We ran PBEsol on TaTiN2 [No. 156] (+1.6% biaxial strain in the (0001) plane) and found that its near-Fermi-level density of states (DOS, window half-width ≈ 0.2 eV) is 0.657 states/eV per atom, its mean magnitude of the group velocity on the Fermi surface is 2.933 10⁵ m/s, its strain energy is 4.354 meV/atom and its mean in-plane stress (negative in compression) is 3.974 GPa.
We ran r2SCAN on SnMg3Se2Te2 [No. 47] (+0.75% uniaxial strain along [001]) and found that its near-Fermi-level density of states (DOS, window half-width ≈ 0.2 eV) is 0.044 states/eV per atom, its strain energy is 0.380 meV/atom and its uniaxial normal stress (compression negative) is 0.646 GPa.
When CaNbO2S [P4/mmm] is calculated with PBE, the mean atomic volume is 16 Å³/atom.
When Sn2Cd2S3Te [No. 47] (at 1 GPa) is calculated with WC, the calculated Eg is 0.0 eV.
We ran SevenNet-0 (machine-learned potential) on AlInCu2O4 [No. 12] and found that its arithmetic mean of the Voigt and Reuss shear moduli is 46.89 GPa, its Young's modulus E in the Hill approximation is 126.5 GPa, its νH is 0.349, its aggregate compressional wave velocity VP is 5.995 km/s, its vt (polycrystal) is 2.885 km/s and its Debye temperature from elastic constants is 418.7 K.
In the lab, unstrained GeO2 (P42/mnm) shows an electronic permittivity of 4.4 (along c). In the lab, unstrained GeO2 (hexagonal, P3121) shows a size of the birefringence of 0.04. In the lab, unstrained GeO2 (quartz, P3121) shows a refractive index of 1.735. We ran PBEsol on α-quartz GeO2 [No. 154] (+2% biaxial strain in the (0001) plane) and found that its frequency of the lowest Γ-point optical mode (negative values denote imaginary frequencies) is 107.3 1/cm, its mean electronic dielectric constant ε∞ is 3.118, its n∞ (orientational average) is 1.766 and its birefringence (ne − no) is 0.021.
When Sr2RuNbO6 [P4/mmm] (-4.5% biaxial strain in the (001) plane) is calculated with MACE-MPA-0 (machine-learned potential), the mean atomic volume is 13 Å³/atom.
When GdGa2AlO6 [Cm] is calculated with MACE-MPA-0+D3(BJ) (machine-learned potential), the bulk modulus is 128 GPa.
Measurements on Mo5B2Si (I4/mcm) at ambient pressure find a = 6.027, c = 11.067 Å. Measurements on Mo5B2Si (T2, tetragonal D8, I4/mcm) at ambient pressure find a density of 8.8 g/cm³. We ran PBEsol on Mo5B2Si (T2) (at 20 GPa) and found that its a-axis length is 5.884 Å, its lattice parameter c is 10.77 Å, its ρ is 9.429 g/cm^3, its avg. NN distance rNN is 2.249 Å, its minimum first-shell distance around B is 2.028 Å and its largest B–ligand distance in the first coordination shell is 2.342 Å.
We ran PBE on BaPI [No. 9] (+1.6% biaxial strain in the (010) plane) and found that its largest I–ligand distance in the first coordination shell is 2.637 Å and its out-of-plane strain normal to (010) is -1.878 %.
We ran PBE+SOC on MoNbAs2 [No. 187] and found that its near-Fermi-level density of states (DOS, window half-width ≈ 0.2 eV) is 0.717 states/eV per atom.
We ran r2SCAN on B5Sb3As2 [No. 44] and found that its E_form is 0.2 eV atom⁻¹.
When ZrSnS4 [No. 164] is calculated with HSE06, the calculated Eg is 1.8 eV.
When PdTe2 [P-3m1] (at 1.5 GPa) is calculated with PBE (remark: doubtful), the mean magnitude of the group velocity on the Fermi surface is 6.103 10⁵ m/s.
When CuAu-ordered AlGaN2 [No. 115] is calculated with HSE03, the calculated Eg is 3.9 eV.
When ZrHfO3Se [No. 25] is calculated with PBE (remark: doubtful: it relaxed to a cell whose proportions differ from the given one's by over 8%), the mean atomic volume is 18 Å³/atom.